ZrTiVS6 (Cm); HSE06+D3(BJ); formation energy per atom -1.49 eV per atom
Al4Cu2Ti (R-3m, rhombohedral), keeping the TiPt2Al4 lattice; DFT (r2SCAN); calculated band gap 0.00 eV
CuAl2O4 (Fd-3m); PET-OMat-S (machine-learned potential); atomic volume 9.7 A^3/atom [experiment: volume 9.33 Å³/atom (diffraction)]
octafluoronaphthalene (C10F8), at 0.5 gigapascals; rVV10; atomic volume 11.6 A^3/atom [experiment: C10F8 (P21/c) at ambient pressure: volume 11.76 Å³/atom (100 K, diffraction)]
tantalum trisulfide (TaS3) (P21/m, monoclinic); HSE06+D3(BJ) (remark: doubtful: it includes the strain energy of another functional's geometry); formation energy per atom -1.02 eV per atom
CuMg7O8 (P4/mmm, tetragonal); HISS (remark: doubtful); calculated band gap 2.15 eV
Fe4PtZr5 (P4/mmm, tetragonal), spins antiparallel between neighbouring (100) planes; DFT (r2SCAN); magnetic moment 0.00 μ_B/atom
Hf2Se5S (Pm, monoclinic), keeping the Ti2Se5S lattice; r2SCAN+D3(BJ); mean distance to the closest neighbouring atom 2.484 Å; mean Hf-site bond distance (CN = 8) 2.691 Å
SnSe3 (P4/nmm, tetragonal); hybrid DFT (HSE06); bulk modulus B0 34 GPa
alpha-lithium nitride, (0001) biaxial strain, ε = +2%; r2SCAN+D4; lowest zone-center optical phonon frequency (negative if imaginary) 60.04 cm⁻¹; direction-averaged optical dielectric constant 5.123; direction-averaged n(0) 2.263 [experiment: unstrained Li3N (P6/mmm): refractive index 2.12 (at 589 nm)]
NaSb3O4Br2 (Amm2); DFT-PBEsol; lowest zone-center optical phonon frequency (negative if imaginary) 72.97 cm⁻¹; direction-averaged optical dielectric constant 6.211; direction-averaged n(0) 2.492
Sr2Bi2O7 (C2/m), on the lattice of Sr2V2O7; DFT-PBEsol; calculated band gap 0.72 eV
Bi2AlBa7O2 (I4/mmm, tetragonal); vdW-DF-cx; average DOS within approximately ±0.4 eV of the Fermi level 0.456 states/eV per atom
MgCu7S5Se3 (P3m1); DFT-PBEsol; atomic volume 18.5 A^3/atom
Al8Y3Ca (R3m, rhombohedral); MACE-MPA-0 (machine-learned potential); elastic stiffness coefficient c44 51.46 GPa; νH 0.209; isotropic aggregate VP 6.206 km/s; transverse sound velocity vt of the polycrystalline aggregate 3.763 km/s; θD from the mean sound velocity 452.3 K
Mg4AuCu2Al (C2/m), +1.5% shear strain between [100] and [010]; hybrid DFT (HSE06) (remark: doubtful); energy relative to the unstrained structure 0.466 meV/atom; shear stress 0.558 GPa
Sn8S5SeTe2 (P2/m, monoclinic); DFT-PBEsol; formation energy per atom -0.39 eV per atom
Ga3W2 (P-1, triclinic); DFT-PBEsol (remark: doubtful: it relaxed to a cell whose proportions differ from the given one's by over 8%); formation energy per atom 0.12 eV per atom
YLuC3N6 (Cm), on the lattice of YScC3N6; DFT-PBEsol; calculated smallest valence-to-conduction band gap at the same k-point 2.592 eV
In2AuIrCd4 (P-6m2, hexagonal); hybrid DFT (HSE06); atomic volume 20.8 A^3/atom
Al4NiPtAgCo (Pmmm, orthorhombic); DFT (LDA); magnetic moment 0.00 μ_B/atom
Ni4Pt (I4/m, tetragonal), biaxially strained by +2.4% in the (001) plane, cell otherwise fixed; v2-sregTM; average DOS within approximately ±0.2 eV of the Fermi level 1.343 states/eV per atom; spin polarization P close to the Fermi level -73.35 %; maximum atom-resolved spin moment 0.738 μ_B
NaCs2SbClF5 (I4mm, tetragonal); DFT-PBEsol; formation energy per atom -2.42 eV per atom
WFe3Si2 (P4/mmm); DFT (r2SCAN); atomic volume 11.1 A^3/atom
ilmenite-type lithium niobate, +0.75% axial strain in the [1-100] direction; hybrid DFT (HSE06); unit-cell parameter a 5.219 Å; lattice parameter c 14.27 Å; density ρ 4.401 g/cm^3; mean distance to the closest neighbouring atom 1.928 Å; shortest Nb–neighbor distance in the first coordination shell 1.873 Å; distance from niobium to the furthest atom in its first coordination sphere 2.123 Å [experiment: unstrained LiNbO3 (R-3): a = 5.212, c = 14.356 Å (powder, Powder X-ray Rietveld refinement); unstrained LiNbO3 (R3c): density 4.64 g/cm³ (298 K)]
YCo2Mg3 (P6/mmm); hybrid DFT (HSE06); formation energy per atom 0.18 eV per atom
SbRhF6 (R-3, rhombohedral); hybrid DFT (HSE06); density ρ 4.324 g/cm^3; mean distance to the closest neighbouring atom 2.006 Å; unit-cell parameter a 5.595 Å; lattice parameter c 14.39 Å; mean Sb-site bond distance (CN = 6) 2.172 Å
CaSiCl6 (Fm-3m, cubic); hybrid DFT (HSE06); atomic volume 30.3 A^3/atom
CaV2In4 (I4/mmm); PET-OMat-S (machine-learned potential) (remark: not the ground state); atomic volume 21.2 A^3/atom
RuMnGdSi2 (I-4m2, tetragonal); PET-OMat-S (machine-learned potential); bulk modulus B0 143 GPa
oxygen (O) (P42/mnm, tetragonal), at 1.5 gigapascals; HSE06+D3; lattice parameter c 3.354 Å; density ρ 1.693 g/cm^3 [experiment: O2 (solid, Pm-3n) at ambient pressure: density 1370 kg/m³ (54.36 K, at the triple point)]
Hg2ZrSb (I-4m2, tetragonal); DFT-PBEsol; average DOS within approximately ±0.2 eV of the Fermi level 0.530 states/eV per atom; ⟨vF⟩ 4.287 10⁵ m/s